DFT results

RPBE predicts that SrFe12O19 (P63/mmc) (remark: without LO-TO splitting) has a highest-frequency Γ mode without LO–TO splitting of 599 cm⁻¹. When SrFe12O19 (hexagonal M-type hexaferrite, P63/mmc) is measured, the highest zone-centre phonon is 734 cm⁻¹ (film, 300 K, Raman).

PBE+U gives Li3NiCoMnO6 (C2, No. 5) (remark: without LO-TO splitting) a highest-frequency Γ mode without LO–TO splitting of 562 cm⁻¹.

DFT (PBE) predicts that oldhamite (calcium sulphide) (remark: without LO-TO splitting) has a highest-frequency Γ mode without LO–TO splitting of 215 cm⁻¹. When CaS (Fm-3m) is measured, the highest zone-centre phonon is 229 cm⁻¹ (single crystal, infrared reflection).

optB86b-vdW predicts that honeycomb sodium iridate (remark: without LO-TO splitting) has a highest-frequency Γ mode without LO–TO splitting of 531 cm⁻¹.

DFT (PBEsol) predicts that 1T-TiSe2 (P-3m1) (remark: without LO-TO splitting) has a highest-frequency Γ mode without LO–TO splitting of 305 cm⁻¹.

PET-OMAD, harmonic, on a structure that the potential relaxed and DFT didn't gives Na2Ti3O7 (P21/m) (remark: without LO-TO splitting) a highest-frequency Γ mode without LO–TO splitting of 886 cm⁻¹.

r2SCAN, harmonic predicts that Nb2CAs MAX phase (remark: without LO-TO splitting) has a highest-frequency Γ mode without LO–TO splitting of 597 cm⁻¹.

PET-OMat, harmonic, on a structure that the potential relaxed and DFT didn't predicts that iron thiophosphate (C2/m, No. 12) (remark: without LO-TO splitting) has a highest-frequency Γ mode without LO–TO splitting of 550 cm⁻¹. When it is measured, the highest zone-centre phonon is 580 cm⁻¹ (at room temperature, by Raman scattering, on a single crystal).

PET-MAD, harmonic, on a structure that the potential relaxed and DFT didn't predicts that germanium (remark: without LO-TO splitting) has a highest-frequency Γ mode without LO–TO splitting of 286 cm⁻¹. In the lab, Ge (Fd-3m) shows a highest zone-centre phonon of 301 cm⁻¹ (diamond type, Raman scattering).

optB88-vdW predicts that TiS3 (P21/m) (remark: without LO-TO splitting) has a highest-frequency Γ mode without LO–TO splitting of 529 cm⁻¹. Measurements on it find a highest zone-centre phonon of 559 cm⁻¹ (Ag diatomic S-S stretch, Raman).

r2SCANh predicts that geikielite (magnesium metatitanate) (remark: without LO-TO splitting) has a highest-frequency Γ mode without LO–TO splitting of 729 cm⁻¹. When it is measured, the highest zone-centre phonon is 714 cm⁻¹ (powder, 293 K, Raman spectroscopy).

r2SCAN, harmonic predicts that m-lanthanum orthovanadate (remark: without LO-TO splitting) has a highest-frequency Γ mode without LO–TO splitting of 897 cm⁻¹. Measurements on LaVO4 (P21/c) find a highest zone-centre phonon of 881 cm⁻¹ (monazite, infrared).

r2SCANh predicts that zinc-blende AlP (F-43m) (remark: without LO-TO splitting) has a highest-frequency Γ mode without LO–TO splitting of 443 cm⁻¹. Experiment gives AlP (F-43m) a zone-centre TO phonon of 54.6 meV, or 440 cm⁻¹ (300 K).

MS2 gives fluorite CdF2 (Fm-3m) (remark: without LO-TO splitting) a highest-frequency Γ mode without LO–TO splitting of 307 cm⁻¹. In the lab, CdF2 (Fm-3m) shows a highest zone-centre phonon of 315 cm⁻¹ (300 K, Raman scattering).

revPBE+D3 gives wurtzite CdS (P63mc) (remark: without LO-TO splitting) a highest-frequency Γ mode without LO–TO splitting of 299 cm⁻¹. Experiment gives CdS (F-43m) a highest zone-centre phonon of 246 cm⁻¹ (film, 4.1 nm, 100 K, in situ resonant Raman).

DFT (PBEsol) predicts that Mn3O4 (I41/amd) (remark: without LO-TO splitting) has a highest-frequency Γ mode without LO–TO splitting of 599 cm⁻¹. Measurements on it find a highest zone-centre phonon of 660 cm⁻¹ (tetragonal spinel, single crystal, 300 K, Raman scattering).

vdW-DF2 gives potassium lead chloride (P2_1/c, No. 14) (remark: without LO-TO splitting) a highest-frequency Γ mode without LO–TO splitting of 204 cm⁻¹.

PBE+D3 predicts that cubic silicon diphosphate (Pa-3, No. 205) (remark: without LO-TO splitting) has a highest-frequency Γ mode without LO–TO splitting of 1319 cm⁻¹. In experiments on it, the highest zone-centre phonon is 1234 cm⁻¹ (cubic, polycrystal, Ag mode, Raman spectroscopy).

DFT (PBEsol) predicts that rubidium iron molybdate (P-3m1, No. 164) (remark: without LO-TO splitting) has a highest-frequency Γ mode without LO–TO splitting of 946 cm⁻¹.

MS2 predicts that zinc(II) oxide (remark: without LO-TO splitting) has a highest-frequency Γ mode without LO–TO splitting of 546 cm⁻¹. Experimentally, it has a highest zone-centre phonon of 551.7 cm⁻¹ (single crystal, 10 K, inelastic neutron scattering).

PBEsol, harmonic, on the crystal relaxed again in that gives stibnite Sb2S3 (Pnma) (remark: without LO-TO splitting) a highest-frequency Γ mode without LO–TO splitting of 324 cm⁻¹.

DFT (r2SCAN) gives cubic BZO (Pm-3m, No. 221) (remark: without LO-TO splitting) a highest-frequency Γ mode without LO–TO splitting of 495 cm⁻¹. Experiment gives BaZrO3 (Pm-3m) a highest zone-centre phonon of 520 cm⁻¹ (cubic perovskite, ceramic, IR spectroscopy).

r2SCAN+D3 predicts that tetragonal bismuthyl iodide (remark: without LO-TO splitting) has a highest-frequency Γ mode without LO–TO splitting of 449 cm⁻¹.

rVV10 gives hübnerite (manganese(II) tungstate) (remark: without LO-TO splitting) a highest-frequency Γ mode without LO–TO splitting of 766 cm⁻¹. When it is measured, the highest zone-centre phonon is 885 cm⁻¹ (Raman and IR spectroscopy).